With DFT (r2SCAN), we obtain for cubic pyrochlore scandium digermanate a calculated bandgap energy of 4.26 eV.
Calculations on 12R-K2LiAlF6 with DFT (r2SCAN) yield a ΔEf of -3.49 eV per atom.
With DFT (r2SCAN), we obtain for AcPdPbBi [P4/nmm, No. 129] a magnetization M of 0.00 μ_B/atom.
Calculations on the (311) surface of Zr2ReOs [Fm-3m] with DFT (r2SCAN) yield an electron work function of 3.50 eV.
Calculations on AlB2 [P6/mmm] with DFT (r2SCAN) yield a calculated bandgap energy of 0.00 eV.
With DFT (r2SCAN), we obtain for the (10-10) surface of V8Al4C3N [P-3m1] a surface formation energy of 2.63 J/m².
Calculations on HfZrAl4 [P6_3mc, No. 186] with DFT (r2SCAN) yield an average volume per atom of 17.3 Å³/atom.
With VASP (PBE+U), we obtain for the Ca-O defect in Al6Ga30N36 a defect level above the VBM of 0.3561 eV, a peak temperature in deep level transient spectroscopy of 177 K, an optical emission energy Eem of 2.76 eV and a radiative electron capture rate constant of 1.42 10⁻¹³ cm³/s.
With our DFT code (r2SCAN), we obtain for Ag(100)|MgO|NiO at −1.5% strain a workfunction of 3.81 eV, a ΔE_ordering of 113 meV, a 2D stress of the film of 0.315 N/m and an interface separation work (W_sep) of 0.576 J/m².
Calculations on BaErO2F [Pnma, No. 62] with DFT (r2SCAN) yield a calculated density of 7.11 g/cc.
With DFT (r2SCAN), we obtain for LiCl·H2O [Cmcm] a ΔEf of -1.48 eV per atom. In the lab, it shows a formation enthalpy of -712.5 kJ/mol for LiH2ClO (powder, 298.15 K, National Bureau of Standards evaluation of thermochemical measurements).
With r2SCAN+D4, we obtain for the AlGeSe(0001) surface [R-3m, No. 166] a surface formation energy of 0.10 J/m².
With HSE (33% exact exchange) defect energies in mass action, we obtain for SnSe–SnS alloy (35% SnS) doped with Na to 10^19.9 cm⁻³ and grown at 700 °C at anion share 1 (remark: in holes, at the solubility limit) a doping limit in cm⁻³ (log10) of 20.16.
With DFT (r2SCAN), we obtain for PtIn6Ga2O8 [Fm-3m, No. 225] a ΔEf of -1.67 eV per atom.
Calculations on GaAs grown at 550 °C (anion share 0.42) with Mg at a doping level of 10^15.5 cm⁻³ with VASP (PBEsol) yield a log₁₀ of the free-hole density nh in cm⁻³ of 16.42 and a solute supersaturation Δμ of -0.623 eV.
With r2SCAN+rVV10, we obtain for K3OCl [Pnma, No. 62] a ΔEf of -1.62 eV per atom.